{"formula": "tetragonal VNb₃C₂N₂", "sg": "P4/mmm", "xc": "HSE06", "calculated Eg [eV]": 0.0}
{"formula": "orthorhombic V₅Pd", "sg": "Cmmm", "case": "on the lattice of Nb5Pd", "xc": "MACE-MPA-0 (machine-learned potential)", "lowest Γ-point phonon frequency excluding acoustic modes (imaginary reported as negative) [1/cm]": 40.87}
{"formula": "TiTaRuAl5", "sg": "P4/mmm", "xc": "PBEsol+DMFT", "calculated Eg [eV]": 0.0}
{"formula": "hexagonal Ta₆CN₅", "sg": "P-6m2", "xc": "r2SCAN", "density of states N(E) averaged over approximately EF ± 0.4 eV [states/eV per atom]": 0.253}
{"formula": "monoclinic ScPO₄", "sg": "P2₁/c", "xc": "r²SCAN+D3(BJ)", "formation energy [eV atom⁻¹]": -2.8}
{"formula": "LaSc2Ga2N5", "sg": "R-3m", "xc": "r2SCAN", "mean atomic volume [Å3/atom]": 12}
{"formula": "BaMnN3", "sg": "Cmcm", "xc": "HISS+SOC", "density of states N(E) averaged over approximately EF ± 0.2 eV [states/eV per atom]": 0.147}
{"formula": "monoclinic Ag₂HgSnSe₃S", "sg": "Cm", "xc": "PBEsol", "mean atomic volume [Å3/atom]": 26}
{"formula": "trigonal Ag₂ZrP₂", "sg": "P-3m1", "xc": "PBEsol", "bulk modulus [GPa]": 121}
{"formula": "hexagonal V₄ZnInN₂", "sg": "P-6m2", "xc": "LDA", "mean atomic volume [Å3/atom]": 12}
{"formula": "cubic LiZrCu₄", "sg": "F-43m", "case": "+1.5% shear strain between [110] and [001]", "xc": "PBEsol", "remark": "without LO-TO splitting", "ω_max(Γ) [1/cm]": 368}
{"formula": "rhombohedral LuCuO₂", "sg": "R-3m", "case": "+2% biaxial strain in the (10-10) plane", "xc": "HSE06", "calculated Eg (direct) [eV]": 4.135, "E_strain [meV per atom]": 10.10, "half-trace of the in-plane stress tensor (compression negative) [GPa]": 5.375}
{"formula": "hexagonal LaPtGa", "sg": "P6₃/mmc", "xc": "HSE06", "calculated Eg [eV]": 0.0}
{"formula": "monoclinic SnSiO₄", "sg": "P2/c", "xc": "PBEsol", "mean atomic volume [Å3/atom]": 10}
{"formula": "cubic Ba₂AuAs", "sg": "Fm-3m", "xc": "PBEsol", "remark": "without LO-TO splitting", "ω_max(Γ) [1/cm]": 107}
{"formula": "monoclinic Li₅CuO₄", "sg": "C2/m", "case": "-1.5% biaxial strain in the (100) plane", "xc": "sX-LDA", "calculated Eg [eV]": 2.8}
{"formula": "tetragonal TaCu₃", "sg": "P4/mmm", "xc": "SG4", "density of states N(E) averaged over approximately EF ± 0.2 eV [states/eV per atom]": 0.654, "Fermi velocity averaged over the Fermi surface [10⁵ m/s]": 4.801}
{"formula": "monoclinic CaGa₂S₂Te₂", "sg": "C2", "xc": "LDA", "hole effective mass mh* harmonically averaged over directions [m_0]": 0.374, "VRH shear modulus G [GPa]": 14.83, "Young's modulus (Voigt–Reuss–Hill average) [GPa]": 39.00, "Poisson's ratio νH in the Hill approximation": 0.315, "polycrystalline P-wave velocity [km s⁻¹]": 3.550}
{"formula": "cubic VCu", "sg": "Pm-3m", "xc": "HISS", "remark": "without LO-TO splitting", "ω_max(Γ) [1/cm]": 234}
{"formula": "monoclinic Be₂SnGeSb₂As₂", "sg": "C2", "xc": "PET-OMAD-S (machine-learned potential)", "formation energy [eV atom⁻¹]": 0.0}
{"formula": "monoclinic AlTaO₄", "sg": "C2/m", "xc": "HSE06", "mean atomic volume [Å3/atom]": 12, "experimental value": "volume 11.73 Å³/atom (diffraction)"}
{"formula": "tetragonal YCuOTe", "sg": "P4/nmm", "xc": "r2SCAN", "lowest Γ-point phonon frequency excluding acoustic modes (imaginary reported as negative) [1/cm]": 65.93}
{"formula": "orthorhombic Sc₂ZrN₃", "sg": "Immm", "xc": "MACE-MPA-0 (machine-learned potential)", "bulk modulus [GPa]": 216}
{"formula": "monoclinic MgAgAl₄", "sg": "C2/m", "case": "+1.6% biaxial strain in the (001) plane", "xc": "EAM (force field)", "mean atomic volume [Å3/atom]": 18}